First-principles data

| Compound | Space group | Case | Theory | Remark | Result | measured |
|---|---|---|---|---|---|---|
| trigonal TiAgAl | P3m1 | at the lattice parameters of TiCuAl | PBE | - | computed band-gap energy 0.00 eV | - |
| orthorhombic Li<sub>2</sub>GeMn<sub>3</sub>O<sub>8</sub> | Cmc2<sub>1</sub> | - | PBE+U | - | magnetic moment per atom 0.00 μB/atom | - |
| trigonal Cd<sub>2</sub>SSe | P3m1 | - | LDA | - | formation energy -0.59 eV/atom | - |
| LaBiAl2O6 | R32 | on the lattice of LaBiFe2O6 | PBEsol | - | computed smallest valence-to-conduction band gap at the same k-point 2.556 eV | - |
| tetragonal NbTi<sub>2</sub>MoN<sub>4</sub> | P4/mmm | pressure: 2 GPa | PET-OMat-S (machine-learned potential) | - | average volume per atom 10.1 Å3/atom | - |
| monoclinic TiNbGe<sub>2</sub>Si<sub>2</sub> | C2 | - | r2SCAN | - | near-Fermi-level density of states (DOS, window half-width ≈ 0.2 eV) 0.274 states/eV per atom | - |
| tetragonal VNb<sub>2</sub>GeSi<sub>5</sub> | I4mm | pressure: 6 GPa | LDA | - | computed band-gap energy 0.00 eV | - |
| orthorhombic Ag<sub>5</sub>PS<sub>4</sub>Cl<sub>2</sub> | Amm2 | -0.8% isotropic strain within the (010) plane | PBE | doubtful | hole eff. mass (directional harmonic avg.) 1.454 m_0 | - |
| epsilon-nickel nitride | - | - | r2SCAN | - | average volume per atom 9.6 Å3/atom | - |
| Pb2CGe | R3m | - | PET-OMat-S (machine-learned potential) | - | lowest Γ-point phonon frequency excluding acoustic modes (imaginary reported as negative) 16.35 cm⁻¹ | - |
| tetragonal FeMn<sub>3</sub>Zn<sub>4</sub> | P4/mmm | +3% biaxial strain parallel to (001), zero out-of-plane strain | PBE | - | magnetic moment per atom 1.39 μB/atom | - |
| rhombohedral ZrNb<sub>3</sub>WC<sub>5</sub> | R3m | - | PET-MAD-S 1.6 (machine-learned potential) | - | average volume per atom 11.4 Å3/atom | - |
| cubic titanium dibromide | Fm-3m | - | r2SCAN | - | average volume per atom 24.9 Å3/atom | - |
| BaPtGe | P213 | - | PBEsol | - | near-Fermi-level density of states (DOS, window half-width ≈ 0.4 eV) 0.273 states/eV per atom | - |
| rhombohedral LiBiPb<sub>2</sub>O<sub>6</sub> | R3 | - | MACE-MPA-0 (machine-learned potential) | - | average volume per atom 14.4 Å3/atom | - |
| orthorhombic Cs<sub>2</sub>Pb<sub>2</sub>Cl<sub>3</sub>Br<sub>3</sub> | Pmm2 | - | PBEsol | - | formation energy -1.48 eV/atom | - |
| MoHfP2 | P-3m1 | +1.2% uniaxial strain along [11-20] | PBE | - | length of lattice vector a 3.321 Å; lattice parameter c 6.730 Å; ρ 8.627 g/cm3; average nearest-neighbor distance 2.522 Å; d<sub>min</sub>(Mo–first shell) 2.489 Å; maximum first-shell bond length around molybdenum 2.494 Å | - |
| orthorhombic ScTaAl<sub>2</sub> | Pmn2<sub>1</sub> | - | LAK | - | near-Fermi-level density of states (DOS, window half-width ≈ 0.2 eV) 0.537 states/eV per atom | - |
| SrAsFeSnO6 | R3 | - | PBE | - | average volume per atom 13.6 Å3/atom | - |
| rhombohedral zinc silicon nitride | R3m | pressure: 10 GPa | PBE+D3(BJ) | - | average volume per atom 10.0 Å3/atom | - |
| orthorhombic W<sub>2</sub>MoN<sub>3</sub> | Amm2 | -1% isotropic strain within the (001) plane | r2SCAN | - | length of lattice vector a 2.849 Å; b-axis lattice constant 2.833 Å; lattice parameter c 14.99 Å; ρ 13.88 g/cm3; average nearest-neighbor distance 2.168 Å; d<sub>min</sub>(Mo–first shell) 2.181 Å | - |
| hexagonal TiCoSi | P-62m | ε_[1-100] = -2%, uniaxial | PBEsol | - | strain averaged over the two transverse directions 0.588 % | - |
| tetragonal ruthenium dioxide | I4<sub>1</sub>/amd | - | PBEsol | - | formation energy -0.91 eV/atom | RuO2 (P42/mnm): formation enthalpy -305.1 kJ/mol, or -1.054 eV/atom (298 K, Kubaschewski thermochemical tables) |
| Al4GaInN6 | Cm, no. 8 | - | r2SCAN+rVV10 | - | computed smallest valence-to-conduction band gap at the same k-point 2.930 eV | - |